Computed values

Task: estimate the SCAN result for the (010) face of Cd2CaC3N6 (C2/m) (5.3 Å thick film).
Answer: E_vac − E_VBM 5.4 eV

In the lab, the (10-10) surface of ZnO (P63mc) shows an ionisation energy of 7.82 eV ((10-10) face).
Q: What does r2SCAN give for the (10-10) face of B4 zinc(II) oxide (8.5 Å thick film)?
A: The E_vac − E_VBM is 5.9 eV.